Computed values

formula; space group; system; theory; remark; result; observed
trigonal NbTaSi2C4; P3m1, trigonal; 1 + 1 superlattice; PBE; -; density of states within about 0.4 eV of the Fermi level 0.369 states/eV per atom; -
trigonal Hf2S2TeSe; P3m1, trigonal; -; PBE+D3(BJ); -; density of states within about 0.4 eV of the Fermi level 0.166 states/eV per atom; -
trigonal W2ZrHfC2; P3m1, trigonal; 1 + 1 superlattice; PBE; -; density of states within about 0.4 eV of the Fermi level 0.499 states/eV per atom; -
orthorhombic MoWNb; Fmm2, orthorhombic; -; PBEsol; -; density of states within about 0.4 eV of the Fermi level 0.505 states/eV per atom; -
orthorhombic NiPtCoMn; Pmmm, orthorhombic; -; LDA; -; "density of states within about 0.4 eV of the Fermi level 1.342 states/eV per atom; spin polarisation near the Fermi level 9.57 %; largest spin moment on one atom 2.862 μB"; -
rock salt chromium mononitride; -; -; PBE; not the ground state; "density of states within about 0.4 eV of the Fermi level 0.964 states/eV per atom; spin polarisation near the Fermi level 53.44 %; largest spin moment on one atom 2.083 μB"; ordered moment = 2.4 μB (for Cr, in the orthorhombic phase below the Néel point, by neutron diffraction)
orthorhombic W2VNbGe4Si4; Pmmm, orthorhombic; 1 + 1 superlattice; PBE; -; density of states within about 0.4 eV of the Fermi level 0.320 states/eV per atom; -
trigonal VMoS2TeSe; P3m1, trigonal; 1 + 1 superlattice; PBE+D3(BJ); -; "density of states within about 0.4 eV of the Fermi level 0.352 states/eV per atom; spin polarisation near the Fermi level -25.57 %; largest spin moment on one atom 0.643 μB"; -
orthorhombic NbTaCN; Pmm2, orthorhombic; 1 + 1 superlattice; LDA; -; density of states within about 0.4 eV of the Fermi level 0.497 states/eV per atom; -
trigonal TiZrSe2S2; P-3m1, trigonal; 2 + 2 superlattice; rev-vdW-DF2; -; density of states within about 0.4 eV of the Fermi level 0.196 states/eV per atom; -
monoclinic NiPtPdTiSi4; Pm, monoclinic; 2 + 2 superlattice; WC; doubtful: the average over energy may be far from the value at the Fermi level itself, and can even change the other way; density of states within about 0.4 eV of the Fermi level 0.561 states/eV per atom; -
tetragonal FeSrO2; P4/mmm, tetragonal; -; r2SCAN; -; "density of states within about 0.4 eV of the Fermi level 0.300 states/eV per atom; spin polarisation near the Fermi level -61.97 %; largest spin moment on one atom 3.267 μB"; ordered moment = 3.6 μB (for Fe, 10 K, neutron powder diffraction)
orthorhombic Pd3Ir2; Immm, orthorhombic; -; r2SCAN; -; density of states within about 0.4 eV of the Fermi level 1.274 states/eV per atom; -
orthorhombic RuMo2TiCN; Imm2, orthorhombic; 1 + 1 superlattice; PBE; -; density of states within about 0.4 eV of the Fermi level 0.558 states/eV per atom; -
trigonal NbHfCN; P3m1, trigonal; -; r2SCAN+rVV10; -; density of states within about 0.4 eV of the Fermi level 0.171 states/eV per atom; -
LaYRh2As2; Pmm2; 2 + 2 superlattice; PBEsol; -; density of states within about 0.4 eV of the Fermi level 0.568 states/eV per atom; -